First-principles data

crystal  space group  case  method  remark  result  experimental value
MnAlSi(110)  I4mm, #107  10.6 Å thick  vdW-DF-C09  -  largest local spin magnetic moment μ_spin 2.018 Bohr magnetons  -
FrRbMnF5  Pmmm  -  r2SCAN+rVV10  -  largest local spin magnetic moment μ_spin 3.407 Bohr magnetons  -
BaCrS2  P4/nmm, #129  -  PBEsol  -  largest local spin magnetic moment μ_spin 3.039 Bohr magnetons  -
CsVF3  Pm-3m  -  r2SCAN  -  largest local spin magnetic moment μ_spin 2.464 Bohr magnetons  -
Rb2CrCl4(100)  I4/mmm, #139  5.0 Å thick  r2SCAN  -  largest local spin magnetic moment μ_spin 3.579 Bohr magnetons  -
Tl3FeCl5  Fmmm, #69  -  PBEsol  -  largest local spin magnetic moment μ_spin 3.294 Bohr magnetons  -
Fr2CrSe2  Ibam, #72  -  HSE06  -  largest local spin magnetic moment μ_spin 3.575 Bohr magnetons  -
LiCa2AgCl6  R3, #146  V_Ca^{×} defect (site 2 of 2), 30 atoms per supercell  PBEsol  -  largest local spin magnetic moment μ_spin 0.316 Bohr magnetons  -
MnFe2CoNi8  P4/mmm  neutral Ni vacancy (site 1 of 3), 48-atom cell  r2SCAN+rVV10  -  largest local spin magnetic moment μ_spin 3.613 Bohr magnetons  -
SrRuIrO6  P312, #149  -  r2SCAN  doubtful  largest local spin magnetic moment μ_spin 1.628 Bohr magnetons  -
LiMnO2  Fddd  -  r2SCAN+rVV10  -  largest local spin magnetic moment μ_spin 3.365 Bohr magnetons  LiMnO2 (Pmmn): ordered moment 3.69 μB (for Mn, 11 K, neutron powder diffraction)
ZnIrF6  R-3, #148  -  BLYP  -  largest local spin magnetic moment μ_spin 0.656 Bohr magnetons  -
CuCrS2(11-20)  R3m, #160  6.9 Å thick  SCAN  -  largest local spin magnetic moment μ_spin 2.978 Bohr magnetons  -
Cs2CrF6(110)  Fm-3m, #225  9.4 Å thick  r2SCAN+rVV10  -  largest local spin magnetic moment μ_spin 1.712 Bohr magnetons  -
Cu3AgBr2Cl6  Cm  -  r2SCAN+D3(BJ)  -  largest local spin magnetic moment μ_spin 0.548 Bohr magnetons  -
TiIrCoSi  F-43m, #216  -  r2SCAN+SOC  not the ground state  largest local spin magnetic moment μ_spin 1.648 Bohr magnetons; largest orbital moment magnitude on any atom 0.017 Bohr magnetons  -